Computed values

compound	symmetry	theory	remark	atomic volume [Å³ per atom]	expt.
TiWMoNi	F-43m	EAM (force field)	-	15.3	-
NaAgLi2H8N4	C2	PBEsol	-	9.6	-
Sb4Se3S3	Pmn2_1	PBE+D3(BJ)	-	25.0	-
NaNO2	Imm2	PBEsol	-	13.3	volume = 13.92 Å³/atom (diffraction)
Sb2SeTe2	Pm	PBE+D3(BJ)	-	29.8	Sb2SeTe2 (R-3m): volume = 30.32 Å³/atom (302 K, diffraction)
MgZn3I8	P-3m1	PET-MAD-S 1.6+D3(BJ) (machine-learned potential)	-	32.0	-
CsK3P2O6F2	Pmn2_1	PBEsol	-	17.7	-
PtFeCo6	Fm-3m	PET-OMat-S (machine-learned potential)	-	11.7	-
Ga2Al2AsSb3	Cm	vdW-DF-cx	-	28.1	-
β-Ga2O3	C2/m	PET-MAD-S 1.6 (machine-learned potential)	-	10.5	volume = 10.44 Å³/atom (273 K, diffraction)
TiTaSiGe	Pmn2_1	PBE	-	16.2	-
TaHf2NbSi4	Pmmm	PBEsol	-	16.1	-
NiAl	R-3m	PBEsol	-	12.2	NiAl (Pm-3m): volume = 11.96 Å³/atom (diffraction)
MgCd2Pr	Fm-3m	MACE-MPA-0 (machine-learned potential)	-	25.0	-
W2Mo	C2/m	PET-OMat-S (machine-learned potential)	-	16.0	-
CoNiSi4	P4/mmm	RPBE	-	13.2	-
GaAlTeO6	P-42_1m	r²SCAN	-	10.0	-
L10 NiFe	-	EAM (force field)	-	10.3	volume = 11.49 Å³/atom (diffraction)
PbSnO3	R3c	PBE+D3	-	14.4	PbSnO3 (Fd-3m): volume = 15.39 Å³/atom (diffraction)
ZnRh2O4	Fd-3m	PBEsol	-	11.0	volume = 11.12 Å³/atom (diffraction)
γ-InSe	R3m	PET-OMAD-S+D3(BJ) (machine-learned potential)	-	27.3	-
Nb3W5Se8S8	P1	PBE+D3(BJ)	-	19.1	-
NbSSe	P3m1	PBE+D3(BJ)	-	19.4	-
B2 FeRh	Pm-3m	PBEsol	-	13.0	volume = 13.41 Å³/atom (diffraction)
KHF2	I4/mcm	SevenNet-0 (machine-learned potential)	-	14.2	volume = 13.68 Å³/atom (diffraction)
WTiN2	P-3m1	PET-OMat-S (machine-learned potential)	-	10.0	-
VSnS4	P2/m	PBE+D3(BJ)	-	19.5	-
Y2Sc2AlInN6	C2	PBE	-	12.5	-
ilmenite NiTiO3	-	PET-OMat-S (machine-learned potential)	not the ground state	10.4	volume = 10.08 Å³/atom (diffraction)
Mg2AlTaO6	Fm-3m	MACE-MPA-0 (machine-learned potential)	-	11.1	-
NiS	Fm-3m	PBEsol	-	12.6	NiS (R3m): volume = 13.96 Å³/atom (diffraction)
Al2InGa3As2N4	P1	PET-MAD-S 1.6 (machine-learned potential)	-	14.8	-